Calculated properties

According to GGA-PBEsol, the (11-20) facet of ordered Cd0.5Zn0.5Se [P3m1, No. 156] (8.2-Å-thick slab) has a valence band maximum below the vacuum level of 5.8 eV.

According to LDA, the (010) facet of orthorhombic Cu2GeSe3 (5.9-Å-thick slab) has an E_vac − E_F of 5.2 eV.

According to HSE06@PBE, the (10-10) facet of wurtzite AlAs (14.0-Å-thick slab) has a valence band maximum below the vacuum level of 5.7 eV. As measured, AlAs (F-43m) has an ionisation energy of 6 eV.

According to r²SCAN, the (110) facet of As4 Mo5 [I4/m, No. 87] (13.5-Å-thick slab) has an E_vac − E_F of 4.2 eV.

At the GGA-PBE level, Fe2P-type Pt2Ge shows an E_form of -0.4 eV/atom.

At the GGA-PBEsol level, the (100) facet of Ga2 In1 N3 [Cmc2_1, No. 36] (9.9-Å-thick slab) shows a valence band maximum below the vacuum level of 6.1 eV.

According to LDA, Ti3Ta2Ru5 [P2/m] has a computed band-gap energy of 0.0 eV.

According to GGA-PBE, the (100) facet of Ge3 Pb1 Si2 Sn6 [C2, No. 5] (19.9-Å-thick slab) has an E_vac − E_F of 4.4 eV.

According to LAK, a sheet of alpha-SnSe [Pnma] (4 layers) has a valence band maximum below the vacuum level of 4.5 eV. As measured, SnSe (orthorhombic (GeS-type, Pnma)) has an ionisation energy of 4.92 eV ((100) face, XPS secondary cut-off).

According to WC, the (001) facet of N1 Ti1 (6.4-Å-thick slab) (remark: doubtful: it includes the strain energy of another functional's geometry) has a surface formation energy of 1.5 J/m^2.

At the GGA-PBEsol level, the (010) facet of Co5 Ir1 [Cmmm, No. 65] (5.3-Å-thick slab) shows a net spin moment of 1.6 μB per atom.

According to GGA-PBE, the (100) facet of B1 C1 Ti2 [P2_1/m, No. 11] (8.7-Å-thick slab) has an average DOS within approximately ±0.2 eV of the Fermi level of 0.359 states/eV per atom.